crystal & symmetry & case & method & remark & result & expt. \\
\hline
4H-SnS2 & P63mc & sheet, 4 layers & PBE+D3(BJ) & - & computed E_gap 1.27 eV & bulk SnS2 (4-layer polytype, P63mc): band gap 2.22 eV (optical absorption) \\
CHfNTi & R3m, no. 160 & v_C⁰, pure-element reservoirs, 28-atom supercell & LAK & doubtful: it includes the strain energy of another functional's geometry & formation energy 1.82 eV & - \\
S4TeZn5 & I-4m2, no. 119 & (100) slab, 3.9 Å thick film & LDA & doubtful: the cells may differ in a second way, such as a distortion that only some of them made, so their differences needn't come from the stated change & ionization potential (IP) 5.10 eV & - \\
AlGa2InO6 & R3, no. 146 & v_Ga⁰ (site 1 of 2), pure-element reservoirs, 40-atom supercell & MACE-MPA-0 (machine-learned potential) & - & formation energy 7.74 eV & - \\